First-principles data

compound, symmetry, case, functional, remark, average volume per atom [Å3/atom], experimental value
SrRh3Zn2, "P6/mmm, hexagonal", -, optB88-vdW, -, 17.8, -
Ca2Os2Ge2C, "C2/m, monoclinic", -, HISS, -, 17.9, -
MgCuLa, P-62m, -, DFT-HSE06, -, 25.4, -
GeSc4STe6, "P-3m1, trigonal", -, optPBE-vdW, -, 28.9, -
MnP-type NiSi, "Pnma, orthorhombic", biaxially strained by -1% in the (100) plane, GFN1-xTB (tight binding), doubtful: it relaxed to a cell whose proportions differ from the given one's by over 8%, 13.8, unstrained NiSi (Pnma): volume 12.09 Å³/atom (diffraction)
CrFe2Pd2, "I4/mmm, tetragonal", external pressure of 4.5 GPa, PET-OMat-S (machine-learned potential), -, 12.7, -
Ni3PdSi8, Pm-3m, -, DFT-r2SCAN, -, 13.8, -
BaSr2FeO5, Immm, -, PET-OMat-S (machine-learned potential), -, 15.4, -
Co2RuSi2, I4/mmm, +1% biaxial strain in the (001) plane, PET-OMat-S (machine-learned potential), -, 12.5, -
Sr2ZrO4, Pbam, -, PET-MAD-S 1.6+D3(BJ) (machine-learned potential), -, 14.8, -
MnFe5, F-43m, at 5 GPa, HISS, -, 13.4, -
YInS2, "R-3m, rhombohedral", -, MACE-MPA-0 (machine-learned potential), -, 26.4, -